First-principles data

- NiPtRu2 (space group P3m1): PBEsol volume per atom 13.2 Å3/atom
- Hf8N5 (space group P-4m2), C_N center (site 3 of 4), substituted fraction x = 1/10: rev-vdW-DF2 DOS near E_F (about ±0.4 eV) 0.436 states/eV per atom
- ordered Si0.5Ge0.5 (space group Pmma): HSE03 calculated band gap 0.79 eV; vs experiment: Si0.5Ge0.5 (alloy, amorphous): optical gap 1.43 eV (film, hydrogenated a-Si,Ge:H, about 50 at.% Ge, magnetron sputtered, Tauc plot)
- B2 MgTl (space group Pm-3m): PBE+D3 DOS near E_F (about ±0.4 eV) 0.413 states/eV per atom
- β-Si3N4 (space group P63/m): PET-OMAD-S (machine-learned potential) ΔH_f -1.25 eV per atom; vs experiment: formation enthalpy -828 kJ/mol, or -1.226 eV/atom (powder, 298.15 K, fluorine combustion calorimetry)
- AuBiCuSn (space group P3m1), Sb_Sn center, substituted fraction x = 1/9: PBE+D3 DOS near E_F (about ±0.4 eV) 0.380 states/eV per atom
- orthorhombic MgGeN2 (space group Pna21): SevenNet-l3i5+D3(BJ) (machine-learned potential) volume per atom 11.8 Å3/atom
- CuAu-type BiNa(110) surface, 7.2 Å slab: AM05 WF 3.41 eV
- cubic GaMo4Se8: PBEsol largest local magnetic moment (spin contribution) 0.170 μB
- ZnSiN2 (space group P3m1): GLLB-SC calculated smallest direct gap 1.917 eV
- ordered In0.5Ga0.5Se0.5Te0.5 (space group P3m1), two-dimensional crystal, 2-layer-thick film: PBE+D3(BJ) (remark: doubtful) valence band maximum below the vacuum level 4.67 eV
- aluminum antimonide (space group F-43m): PBE+D3 G_VRH 30.88 GPa, VRH Young's modulus 77.86 GPa, elastic stiffness constant C11 82.22 GPa, elastic stiffness constant C12 40.19 GPa, elastic stiffness constant C44 39.97 GPa, Poisson's ratio (Hill) 0.261; vs experiment: shear modulus 32.5 GPa (isotropic average), Young's modulus 79.4 GPa (zincblende, isotropic polycrystal average), C11 89.39 GPa (sphalerite, 300 K, ultrasonic wave propagation), C12 43.4 GPa (cubic), C44 40.76 GPa, Poisson's ratio 0.26 (polycrystal, 298 K)